Calculated properties

Within r²SCAN, L12-ordered CoNi₃ is found to have a lowest E_f (antisite pair) of -0.11 eV. Within r²SCAN, Hf3CuO (Cmcm) is found to have a bulk modulus B_0 of 170 GPa. Within TASK, Ruddlesden–Popper Sr₃Ti₂O₇ is found to have a theoretical VBM–CBM gap of 2.74 eV. Measurements on Sr3Ti2O7 (I4/mmm) find a band gap of 3.44 eV (powder, 295 K, diffuse reflectance). In₂VTe₄ (P-3m1, trigonal) was studied in r2SCAN+rVV10, where its E_exf per unit area equals 15.5 meV Å⁻². BaCu₂S₂ (Pnma, orthorhombic) was studied in HSE06, where its theoretical VBM–CBM gap equals 2.03 eV. Experimentally, BaCu2S2 (Pnma) has a band gap of 2.3 eV (α). Within RPBE, In₂SbSe (P4/mmm, tetragonal) (remark: on (110)) is found to have a double-layer capacitance (RPBE) of 14.4 μF/cm² and a DFT-RPBE potential of zero charge (pzc) of -0.54 V. BaNiTeO₆ (P312, trigonal) was studied in r2SCAN+U, where its bulk modulus B_0 equals 106 GPa. Within r²SCAN, Mg₂ZrIr₃ (P-3m1, trigonal) is found to have a magnetic moment of 0.00 μB per atom. Within r²SCAN, Mo4Ni2C (Fd-3m) is found to have a ΔH_f of -0.10 eV/atom. CeCr₂Al₂₀ (Fd-3m, cubic) was studied in r²SCAN, where its largest atom-resolved magnetic moment equals 1.78 μ_B, its magnetisation μ_0M equals 0.10 T, its modulus of the electron spin polarization P(E_F) equals 10 % and its E(lowest non-FM order) − E(FM) equals 99 meV per magnetic atom. ScTa2C3 (Immm) was studied in r²SCAN, where its magnetic moment equals 0.00 μB per atom. BaZn₂O₃ (Pna2₁, orthorhombic) was studied in r²SCAN, where its D_calc equals 5.92 g/cc, its decomposition energy ΔE_d (compound minus competing phases) equals 7 meV per atom and its cohesive energy per atom equals 4.30 eV/atom. Within r2SCAN+rVV10, Rb₃GeSe₃ (C2/c, monoclinic) is found to have a volume of 33.1 Å³/atom. YNi4Ge2 (P42/mnm) was studied in r²SCAN, where its volume equals 13.9 Å³/atom. Zr₅BN₄ (I4/m, tetragonal) was studied in r²SCAN, where its volume equals 12.5 Å³/atom. MgCd₂Te₃ (I-4m2, tetragonal) was studied in HSE06, where its theoretical VBM–CBM gap equals 2.09 eV. Ba₇SrTi₈O₂₄ (I4mm, tetragonal) was studied in HSE06, where its theoretical VBM–CBM gap equals 3.32 eV. CoOs₇ (P-6m2, hexagonal) was studied in r²SCAN, where its magnetic moment equals 0.00 μB per atom. LiAl12 (I4/mmm) was studied in r²SCAN, where its D_calc equals 2.44 g/cc, its decomposition energy ΔE_d (compound minus competing phases) equals 96 meV per atom, its cohesive energy per atom equals 3.38 eV/atom and its DOS(E_F) equals 0.34 per eV per atom. CaHgF₄ (P4/mmm, tetragonal) was studied in r2SCAN+rVV10, where its D_calc equals 6.41 g/cc, its decomposition energy ΔE_d (compound minus competing phases) equals 10 meV per atom and its cohesive energy per atom equals 4.03 eV/atom. A (001)-oriented surface of MgSiO₃ (magnesium metasilicate) (Pbca, orthorhombic) was studied in r²SCAN, where its surface energy σ equals 1.20 J m-2. Within r2SCAN+D4, PtB (platinum monoboride) (R-3m, rhombohedral) is found to have a shear elastic modulus of 68 GPa and a modulus of elasticity of 183 GPa. 2H-cadmium iodide (P-3m1, trigonal) was studied in r2SCAN+rVV10, where its bulk modulus B_0 equals 19 GPa. Experiment gives it a bulk modulus of 18.04 GPa (CdI2 type, 298 K, isothermal, Hill average of single-crystal elastic constants, Brillouin scattering). Within r²SCAN, a (010)-oriented surface of ZnAlSbTe (Pmn2₁, orthorhombic) is found to have a surface energy σ of 0.28 J m-2.